First-principles data

Cd14TiTe16 [P-421m] by r²SCAN+rVV10 => volume per atom 34.6 Å³/atom
Ag16PdTa15O47F [P1] by r²SCANh => volume per atom 12.0 Å³/atom
CdPRaSe₂Sm [Pnma, No. 62] by r²SCAN+rVV10 => volume per atom 28.4 Å³/atom
Hf₂Re₆Y [I4₁/amd, No. 141] by r2SCAN => volume per atom 17.6 Å³/atom
NiPd₃ [P4/mmm, No. 123] by r2SCAN => volume per atom 13.9 Å³/atom
AlPt₄Zn₁₁ [C2/m, No. 12] by r2SCAN => volume per atom 14.0 Å³/atom
AsGaSi [Cmc2₁, No. 36] by r²SCAN+rVV10 => volume per atom 21.7 Å³/atom
Bi₂Te₄Tl [R-3m, No. 166] by rev-vdW-DF2 => volume per atom 34.1 Å³/atom
ScAgC6Te2 [P21/m] by r²SCAN+rVV10 => volume per atom 16.7 Å³/atom
D024 HfPt3 [P63/mmc] by r2SCAN => volume per atom 16.0 Å³/atom [lab value: volume = 15.83 Å³/atom (diffraction)]
ε-FeSi [P2₁3, No. 198], NM calculation by r2SCAN => volume per atom 10.7 Å³/atom
ordered Hf₀.₅Ti₀.₅O₂ [P-1, No. 2] by r2SCAN => volume per atom 10.8 Å³/atom